Computed values

According to DFT-PBE, N₅UZr₄ (I4/m) has an atomic volume of 12.6 Å³/atom.
According to r2SCAN+rVV10, Mn₄STe₃ (Cmcm) has an atomic volume of 22.2 Å³/atom.
At the DFT-r2SCAN level, sphalerite-type CdTe shows an atomic volume of 35.2 Å³/atom. As measured, it has a volume of 34.01 Å³/atom (diffraction).
At the r2SCAN+U+rVV10 level, MnNbO₆Pb₂ (P1) shows an atomic volume of 12.7 Å³/atom.
According to DFT-r2SCAN, AsO₅V (P1) has an atomic volume of 12.9 Å³/atom. Experimentally, AsO5V (P21/c) has a volume of 11.92 Å³/atom (298 K, diffraction).
At the DFT-r2SCAN level, AsGeLi₃Mn₂ (P4mm) shows an atomic volume of 16.1 Å³/atom.
At the DFT-r2SCAN level, LiLuO₈W₂ (P2/c) shows an atomic volume of 11.9 Å³/atom.
At the r2SCAN+rVV10 level, Sb₃Zr₅ (P6₃/mcm) shows an atomic volume of 22.4 Å³/atom.